Calculated properties

HSE06 gives cubic calcium indium nitride Ca3InN in Pm-3m a computed electronic band gap of 0.0 eV.
HSEsol predicts that tetragonal intermetallic MgTaPt2 in P4/mmm has a computed electronic band gap of 0.0 eV.
HSE06 gives cubic intermetallic InRhPdZn in F-43m a computed electronic band gap of 0.0 eV.
HSEsol predicts that rhombohedral intermetallic Ni2PtAg3Bi6 in R-3 has a computed electronic band gap of 0.0 eV.
HISS predicts that triclinic CH2N4 in P1 (external pressure of 4 GPa) has a computed electronic band gap of 6.5 eV.
rev-vdW-DF2 gives rhombohedral molybdenum gold carbide Mo2AuC in R3m a computed electronic band gap of 0.0 eV.
PBE0 gives T-YNbO4 (+2.4% (001) biaxial strain) a computed electronic band gap of 6.1 eV. In experiments on unstrained YNbO4 (C2/c), the band gap is 4.1 eV (powder, absorption edge and luminescence excitation).
HSE06 gives cubic Laves phase TaCo2 a computed electronic band gap of 0.0 eV.